Computed values

| Crystal | Symmetry | System | Theory | Result | expt. |
|---|---|---|---|---|---|
| YAlN2 | R-3m | - | DFT (LDA) | volume 11.0 Å³ per atom | - |
| trigonal ordered Mg2Sn0.5Si0.5O4 | P3m1 | +0.5% uniaxial strain parallel to [0001] | revTPSS | calculated band gap 2.93 eV | - |
| orthorhombic ordered CaMg0.5Hg0.5NI | Cmm2 | - | PBEsol+D3 | calculated smallest direct gap 0.762 eV | - |
| hexagonal ReO3 | P6_322 | -3% biaxial strain parallel to (0001) | DFT-PBE | volume 11.0 Å³ per atom | unstrained ReO3 (Pm-3m): volume 13.02 Å³/atom (diffraction) |
| rhombohedral ordered AlAs0.5Sb0.5 | R3m | - | DFT-PBE | formation energy -0.29 eV per atom | - |
| hexagonal TiSiC2 | P6_3mc | - | PET-OMat-S (machine-learned potential) | shear modulus (Hill average) 79.76 GPa; Young's modulus (Hill average) 208.4 GPa; elastic constant C11 328.0 GPa; elastic constant C12 107.0 GPa; elastic constant C13 121.6 GPa; elastic constant C33 264.2 GPa | - |
| Co5Zn8 | I-43m | - | RPBE | density of states within about 0.4 eV of the Fermi level 0.876 states/eV per atom; spin polarisation near the Fermi level -50.84 %; largest spin moment on one atom 1.393 μB | - |
| LaPb2TaO6 | Pmm2 | - | SevenNet-l3i5 (machine-learned potential) | volume 18.1 Å³ per atom | - |
| tetragonal Cs2ZrF4Br2 | P4/mmm | +2% uniaxial strain parallel to [001] | PET-MAD-S 1.6 (machine-learned potential) | volume 25.6 Å³ per atom | - |
| tetragonal ordered Cd0.5Zn0.5O | P-4m2 | +1.2% biaxial strain parallel to (001) | DFT (LDA) | volume 13.4 Å³ per atom | - |
| hexagonal ordered W0.5Mo0.5Te2 | P-6m2 | - | GW (G0W0 from PBE) | calculated smallest direct gap 1.299 eV | - |
| tetragonal TiCo2Al | P4/mmm | -1.5% uniaxial strain parallel to [001] | DFT-PBE | magnetic moment 0.21 μB per atom | unstrained TiCo2Al (Fm-3m): net moment 0.185 μB/atom |